Calculated properties

Calculations on the (0001) surface of InSiTe3 in P-31m with r2SCAN+rVV10 yield an ionization energy of 5.4 eV.
Calculations on the (210) surface of GeTiV6 in No. 200 with r2SCAN yield a surface energy of 2.5 J/m2.
Calculations on Lu5Se4 in No. 166 with r2SCAN yield a formation energy of -1.6 eV/atom.
With r2SCAN, we obtain for Ge2Te3 in No. 5 a net magnetic moment of 0.0 μB/atom.
Calculations on AgAlCdTe3 in No. 8 with HSEsol yield a calculated band gap of 1.3 eV.
Calculations on hexagonal La2O3 in No. 164 with r2SCAN yield a density of 6.58 g/cm³, an energy above competing phases of -446 meV/atom and a cohesive energy of 6.96 eV/atom. In the lab, it shows a density of 6.51 g/cm³ (approximate) and a cohesive energy of 7.052 eV per atom (heats of formation).
With r2SCAN, we obtain for the (210) surface of Ca3OZn in No. 221 a surface energy of 0.8 J/m2.
Calculations on Ba2Bi2Mn2O in No. 194 with r2SCAN yield a volume of 29 Å³/atom. In the lab, it shows a volume of 28.68 Å³/atom (diffraction).
With r2SCAN, for the best-conducting or the mean polarisation, we obtain for NdGeSi in Imma an energy of the lowest plasmon for the best-conducting or the mean polarisation of 14.65 eV.
Calculations on AlGe3Ni2 in No. 20 with PBEsol yield a volume of 14 Å³/atom.
With r2SCAN, we obtain for the (13-3) surface of Mg2ZnTe3 in Cc a surface energy of 0.4 J/m2.
Calculations on BeI4Li2 in No. 62 with HSE06 yield a calculated band gap of 5.0 eV.
Calculations on Fe9O10 in P-1 with r2SCAN+U yield a density of 5.55 g/cm³ and an energy above competing phases of 42 meV/atom.
Calculations on AlS in P63/mmc with perturbation theory (r2SCAN) yield an electronic permittivity, as AMSET was given it of 5.3.
With HSE06, we obtain for AlGaTe3 in No. 9 a formation energy of -0.5 eV/atom.
With HSE06, we obtain for Ag2HgGeSe2S2 in C2 a calculated least direct gap of 1.22 eV and a calculated band gap with spin-orbit coupling of 1.16 eV.
Calculations on Al2SeSi in No. 122 with HSE06 yield a volume of 23 Å³/atom.
Calculations on MnPdGe in P-62m with r2SCAN, from the optical spectrum yield a plasma energy of the free electrons of 4.13 eV.
Calculations on HgMgP4Sn2 in No. 82 with HSEsol yield a calculated band gap of 1.4 eV.
With r2SCAN, we obtain for Sr4Cu3Mn2O4S4 in Ibam a volume of 16 Å³/atom.
Calculations on Se2Si in No. 122 with HSE06+D3 yield a formation energy of -0.5 eV/atom. In the lab, Se2Si (phase not stated) shows a formation enthalpy of -177.6 kJ/mol, or -0.6136 eV/atom (single crystal, 298.15 K, fluorine combustion calorimetry).
Calculations on F6GaIn in No. 148 with r2SCAN+U yield a net magnetic moment of 0.0 μB/atom.
Calculations on ErRh2Si2 in No. 139 with r2SCAN yield a least Grüneisen parameter of a zone-centre line above 50 cm⁻¹ of 1.19, a highest zone-centre line's Grüneisen parameter of 2.44, a highest zone-centre line's slope with pressure of 6.70 cm⁻¹ per GPa, a highest vibration at Γ, without the longitudinal shift of 468 cm⁻¹, a highest Raman-active line's slope with pressure of 6.70 cm⁻¹ per GPa and a bulk modulus under hydrostatic pressure of 171 GPa.
Calculations on Bi2Mg2Yb in No. 164 (temperature: 300) with PBEsol (remark: without scattering by electrons) yield a lattice thermal conductivity in its best direction at 300 K by the Boltzmann equation in PBEsol of 3.79 W/(m K), a mean lattice thermal conductivity with one isotope of each element at 300 K by the Boltzmann equation in PBEsol of 3.24 W/(m K), a lattice thermal conductivity along a at 300 K by the Boltzmann equation in PBEsol of 2.93 W/(m K), a lattice thermal conductivity along b at 300 K by the Boltzmann equation in PBEsol of 2.93 W/(m K) and a lattice thermal conductivity along c at 300 K by the Boltzmann equation in PBEsol of 3.79 W/(m K). As measured, it has a thermal conductivity of 2.8 W/(m K) (polycrystal, 95% dense, 295 K, less the electrons' part, laser flash).